Simulation summary

Sr2CaMoO6 (I4/m) by r2SCAN+D3(BJ) -> calculated smallest direct gap 2.778 eV; vs expt.: Sr2CaMoO6 (P21/c): band gap = 2.7 eV (powder, diffuse reflectance)
CdCl2-type cobalt(II) chloride by r2SCAN+rVV10 -> volume 21 Å³/atom; vs expt.: volume = 21.09 Å³/atom (diffraction)